First-principles data

HSE06 hybrid DFT predicts that Li₂PdH₆ [Fm3̄m, cubic] has a calculated smallest direct gap of 4.82 eV.
HSE06 hybrid DFT gives KSbF₆ [R3̄, rhombohedral] a calculated smallest direct gap of 7.67 eV.
DFT (PBEsol) gives Na2ZrF6 [Pmn21] a calculated smallest direct gap of 6.58 eV.
r2SCAN+rVV10 predicts that KLi₂(OH)₃ [P2₁/m, monoclinic] has a calculated smallest direct gap of 5.49 eV.
r2SCAN+U gives ilmenite-type CuVO₃ [R3̄, rhombohedral] a calculated smallest direct gap of 0.76 eV.
HSE06 hybrid DFT predicts that CdTh(AsO₄)₂ [I4̄m2, tetragonal] has a calculated smallest direct gap of 5.19 eV.
DFT (PBEsol) predicts that YBiO₂Br₂ [P2₁/m, monoclinic] has a calculated smallest direct gap of 3.62 eV.
HSE06 hybrid DFT gives K₂TiS₃ [C2/c, monoclinic] a calculated smallest direct gap of 2.12 eV.
r2SCAN meta-GGA gives CsAgBeS₂ [Cmme, orthorhombic] a calculated smallest direct gap of 2.51 eV.
r2SCAN meta-GGA predicts that Li₅Si₂BO₈ [Pc, monoclinic] has a calculated smallest direct gap of 6.42 eV.
r2SCAN meta-GGA predicts that CsCuThTe3 [Cmcm] has a calculated smallest direct gap of 1.46 eV.
Experimentally, BP (F-43m) has a smallest direct gap of 4.25 eV (film, photo- and electroreflectance). r2SCAN meta-GGA predicts that BP [P6₃mc, hexagonal] has a calculated smallest direct gap of 3.28 eV.
HSE06 hybrid DFT gives Ba₂IrTaO₆ [Fm3̄m, cubic] a calculated smallest direct gap of 3.26 eV.
r2SCAN meta-GGA predicts that Zr3GeO8 [I-42m] has a calculated smallest direct gap of 4.77 eV.
HSE06 hybrid DFT gives KCoS₂ [R3̄m, rhombohedral] a calculated smallest direct gap of 2.53 eV.
HSE06 hybrid DFT gives WMoO₆ [P1̄, triclinic] a calculated smallest direct gap of 3.13 eV.
HSE06 hybrid DFT gives Cs2CuNbTe4 [C2] a calculated smallest direct gap of 1.84 eV.
HSE06 hybrid DFT gives TlBiF₈ [Cmmm, orthorhombic] a calculated smallest direct gap of 3.81 eV.
HSE06 hybrid DFT gives CsBaF3 [Pnma] a calculated smallest direct gap of 7.80 eV.
HSE06 hybrid DFT predicts that LaGeBO5 [P31] has a calculated smallest direct gap of 6.10 eV.
In experiments on Zn2TiO4 (cubic inverse spinel, Fd-3m), the optical gap is 3.56 eV (direct Tauc plot, phase assigned within multiphase powder, diffuse reflectance Tauc plot). r2SCAN meta-GGA gives Zn₂TiO₄ [Imma, orthorhombic] a calculated smallest direct gap of 2.08 eV.
HSE06 hybrid DFT predicts that Ba₁₁Te₃S₆F₄ [R3̄m, rhombohedral] has a calculated smallest direct gap of 2.38 eV.
HSE06 hybrid DFT gives K₃ScV₂O₈ [P3̄m1, trigonal] a calculated smallest direct gap of 4.80 eV.
HSE06 hybrid DFT gives Zn₃BeS₄ [R3m, rhombohedral] a calculated smallest direct gap of 3.88 eV.